Cs3Hf3Ge3TaO16 (R3m) was studied in r2SCANh, where its calculated bandgap energy equals 5.39 eV.

Within hybrid DFT (HSE06), CoBO3 (Pbca) is found to have a calculated bandgap energy of 3.73 eV.

LiAlSnS4 (I-4) was studied in hybrid DFT (HSE06), where its calculated bandgap energy equals 3.65 eV.

Within hybrid DFT (HSE06), SrPb4Se5 (I4/mmm) is found to have a calculated bandgap energy of 1.16 eV.

Ge2B2O7 (C2/m) was studied in hybrid DFT (HSE06), where its calculated bandgap energy equals 4.80 eV.

Within DFT (r2SCAN), BeB2O4 (R-3) is found to have a calculated bandgap energy of 8.28 eV.

Experimentally, MoO3 (orthorhombic alpha-MoO3, Pnma) has a band gap of 3.2 eV. MoO3 (Cm) was studied in hybrid DFT (HSE06), where its calculated bandgap energy equals 2.87 eV.

LuSc5Au6Sb8 (P1) was studied in hybrid DFT (HSE06), where its calculated bandgap energy equals 0.83 eV.

As2S (Cmcm) was studied in r2SCAN+rVV10, where its calculated bandgap energy equals 0.18 eV.

Nb2V4Si5 (Ibam) was studied in DFT (r2SCAN), where its calculated bandgap energy equals 0.00 eV.

Within hybrid DFT (HSE06), Cs2RbInBiAs (Ima2) is found to have a calculated bandgap energy of 0.95 eV.

Experiment gives K2Cd2Te3 (P21/c) a band gap of 1.93 eV (optical). K2Cd2Te3 (P41212) was studied in hybrid DFT (HSE06), where its calculated bandgap energy equals 1.93 eV.

TiCoRuAl (F-43m) was studied in DFT (r2SCAN), where its calculated bandgap energy equals 0.15 eV.

Within r2SCAN+U, Na4WO5 (P-1) is found to have a calculated bandgap energy of 4.05 eV.

CuAl2GeSiAs5 (C2) was studied in hybrid DFT (HSE06), where its calculated bandgap energy equals 1.34 eV.

ZnScSe (P4/nmm) was studied in DFT (r2SCAN), where its calculated bandgap energy equals 0.00 eV.